Computed values

Task: estimate the r²SCAN result for LaZn₅ (Cmmm, no. 65).
Answer: volume 19.0 Å³ per atom
Experimentally, LaZn5 (P6/mmm) has a volume of 18.36 Å³/atom (296 K, diffraction).

Q: What does r²SCAN give for La₂RhAg (R-3m, no. 166)?
A: The volume is 28.6 Å³ per atom.

Q: What does r²SCAN+rVV10 give for CsNa₂Bi (Pmmn, no. 59)?
A: The volume is 39.8 Å³ per atom.

Task: estimate the r²SCAN result for IrAl₆Si₂ (P-62m, no. 189).
Answer: volume 15.9 Å³ per atom